DFT results

CdBe₃Se₃Te (R3m) by DFT-HSE06 → computed band gap 2.5 eV
Ba2AgAuO4 (C2/m), +3.38% shear strain between [100] and [001] by PBE0+SOC → computed band gap 2.8 eV
Ca2InGaP2 (P4mm), at 3 GPa by DFT-PBEsol → computed band gap 0.0 eV
Rb₂AuBr (R3̄m) by DFT-HSE06 → computed band gap 3.2 eV
YHAt₂ (P6₃/mmc) by TASK → computed band gap 3.6 eV
LiSrIrH₆ (F4̄3m) by WC → computed band gap 3.3 eV
Ga₂AlP₂As (I4̄m2), -1.5% biaxial strain parallel to (001) by DFT-HSE06 → computed band gap 2.0 eV
AlInTeS₅ (P1) by DD-RSH-CAM+SOC → computed band gap 2.6 eV
Ba₅P₄ (Cmce), -1.5% biaxial strain parallel to (001) by vdW-DF2 → computed band gap 0.9 eV
Sr₂MnO₄ (I4/mmm), +2.4% biaxial strain parallel to (100) by PBEsol+DMFT (remark: not the ground state) → computed band gap 1.1 eV
Cd2HgSTe2 (Imm2) by HISS → computed band gap 1.3 eV
In₃PAsSb (C222₁) by mBEEF → computed band gap 0.2 eV
WRu₃ (P6₃/mmc) by TM → computed band gap 0.0 eV
LaNiSb2 (P4/nmm), +1% biaxial strain in the (110) plane by DFT-HSE06 → computed band gap 0.0 eV
Cs₂Ga₂BrCl₅ (P1) by DD-RSH-CAM → computed band gap 6.8 eV
TiTa₂Ru (Immm) by DFT-PBEsol → computed band gap 0.0 eV
HfCuSiP (P4/nmm) by rMS-RPBEl → computed band gap 0.0 eV
Ca2V2O7 (P-1), +3% uniaxial strain along [010], other dimensions held by Hartree-Fock → computed band gap 13.3 eV; vs experiment: unstrained Ca2V2O7 (P-1): band gap 2.67 eV (powder, UV-visible absorption edge)
SrRuTeO₆ (P312), at p = 10 GPa by DFT-HSE06 → computed band gap 1.9 eV
YZn2Al3 (P6/mmm) by HSEsol → computed band gap 0.0 eV
Cs₂GeF₂Cl₄ (I4/mmm), at p = 4 GPa by DFT-HSE06 → computed band gap 4.1 eV
ZrTe₂ (P6₃mc) by HSE06+D3(BJ) → computed band gap 0.0 eV
AgTlI₂ (I4/mcm), at p = 4 GPa by DFT-HSE06 → computed band gap 1.7 eV
PtS2 (R-3m), -2.4% biaxial strain in the (0001) plane by vdW-DF-cx → computed band gap 0.7 eV; vs experiment: unstrained PtS2 (P-3m1): band gap 0.95 eV